Calculated properties

Calculations on Zn5MgS3Te3 in #156 with GGA-PBEsol yield a computed widest gap near the Fermi level of 0.426 eV and a computed gap between filled and empty levels of 0.426 eV.
Calculations on the neutral iron self-interstitial (Fe_i) in FeNa4O3 in #9 (48-atom cell) with DD-RSH-CAM (remark: doubtful) yield a computed widest gap near the Fermi level of 0.915 eV.
With r2SCAN meta-GGA, we obtain for ruthenium on the tantalum site (Ru_Ta) in TaGdO4 in #13 (1 in 4) (remark: doubtful) a computed widest gap near the Fermi level of 1.168 eV.
With HSE06 hybrid DFT, we obtain for tellurium on the sulfur site (Te_S) (site 2 of 3) in wurtz-stannite MnCu2SiS4 (1 in 16) a computed widest gap near the Fermi level of 2.288 eV, a computed gap between filled and empty levels of 2.288 eV, a net spin moment of the cell of 20 μB and a largest spin moment on one atom of 4.483 μB.
With MS-PBEl, we obtain for alpha-ZrBaP2O8 in #12 a computed widest gap near the Fermi level of 4.832 eV and a computed gap between filled and empty levels of 4.832 eV.
With HSE06 hybrid DFT, we obtain for layered hexagonal MoMgN2 a computed widest gap near the Fermi level of 1.217 eV and a computed gap between filled and empty levels of 1.217 eV.
With HSE06 hybrid DFT, we obtain for rubidium on the cesium site (Rb_Cs) in CaCsBr3 in #63 (1 in 6) a computed widest gap near the Fermi level of 5.554 eV and a computed gap between filled and empty levels of 5.554 eV.
Calculations on carbon on the oxygen site (C_O) (site 1 of 2) in Mg2SiO4 in #164 (1 in 24) with HSE06 hybrid DFT yield a computed widest gap near the Fermi level of 3.763 eV, a computed gap between filled and empty levels of 3.763 eV, a net spin moment of the cell of 2 μB and a largest spin moment on one atom of 0.814 μB. Measurements on undoped Mg2SiO4 (forsterite, Pnma) find a band gap of 8.8 eV.
Calculations on oxygen on the chlorine site (O_Cl) in IrNaCs2Cl6 in #164 (1 in 18) with HSE06 hybrid DFT yield a computed widest gap near the Fermi level of 2.180 eV, a computed gap between filled and empty levels of 2.180 eV, a net spin moment of the cell of 1 μB and a largest spin moment on one atom of 0.549 μB.
Calculations on a neutral missing lead atom (v_Pb) (next to 1 S, 4 Se and 1 Te) in Pb4S2SeTe in #6 (32-atom cell) with r2SCAN+rVV10 yield a computed widest gap near the Fermi level of 0.624 eV and a computed gap between filled and empty levels of 0.000 eV.
Calculations on silicon on the phosphorus site (Si_P) in Ag2NaPS4 in #121 (1 in 4) with HSE06 hybrid DFT (remark: doubtful: the run may have ended in a false, metastable or unconverged electronic or spin state) yield a computed widest gap near the Fermi level of 2.691 eV and a computed gap between filled and empty levels of 0.000 eV.
With HSE06 hybrid DFT, we obtain for Co4B6O13 in #217 (remark: not the ground state) a computed widest gap near the Fermi level of 4.588 eV, a computed gap between filled and empty levels of 4.588 eV and a largest spin moment on one atom of 2.625 μB.
With HSE06 hybrid DFT, we obtain for Zn8Hg4InCd11S24 in #156 a computed widest gap near the Fermi level of 1.310 eV and a computed gap between filled and empty levels of 0.000 eV.
With HSE06 hybrid DFT, we obtain for chalcopyrite MgGeP2 a computed widest gap near the Fermi level of 2.117 eV and a computed gap between filled and empty levels of 2.117 eV. When MgGeP2 (sphalerite, F-43m) is measured, the band gap is 2.0 eV.
With HSE06 hybrid DFT, we obtain for Yb substituting for Si (site 1 of 2) in keatite (SiO2) in P43212 (1 in 12) (remark: doubtful) a computed widest gap near the Fermi level of 4.333 eV. As measured, undoped SiO2 (amorphous, fused silica) has a band gap of 9.0 eV (298 K).
Calculations on tantalum on the tin site (Ta_Sn) in ilmenite SnZnO3 (12.5% Ta) with HSE06 hybrid DFT yield a computed widest gap near the Fermi level of 3.291 eV and a computed gap between filled and empty levels of 0.000 eV. As measured, undoped SnZnO3 (R-3) has a band gap of 3.7 eV (powder, optical absorption).